At the r2SCAN+D3(BJ) level, GaCl2I (P-1, No. 2) (at 0.5 GPa) shows a volume per atom of 30.6 Å3/atom.
At the r²SCAN level, uranium nitride bromide (P4/nmm, No. 129) shows a volume per atom of 21.9 Å3/atom. Measurements on it find a volume of 20.61 Å³/atom (diffraction).
At the TM level, Cu3TaS3Te (R3m, No. 160) shows a volume per atom of 21.0 Å3/atom.
At the r²SCAN level, anti-La2O3-type Mg3Sb2 (+0.5% uniaxial strain along [0001]) shows a volume per atom of 26.3 Å3/atom. As measured, unstrained Mg3Sb2 (P-3m1) has a volume of 26.18 Å³/atom (diffraction).
At the GGA-PBEsol level, SrRhZnAl2 (I4mm, No. 107) shows a volume per atom of 19.6 Å3/atom.
According to r2SCAN-L, BaPdAs (P-6m2) has a volume per atom of 26.4 Å3/atom.
According to rVV10, La2Y2TeSe3At4 (Cm, No. 8) has a volume per atom of 38.4 Å3/atom.
At the r2SCAN+SOC level, BaZn2AlSi (Fmm2, No. 42) shows a volume per atom of 21.4 Å3/atom.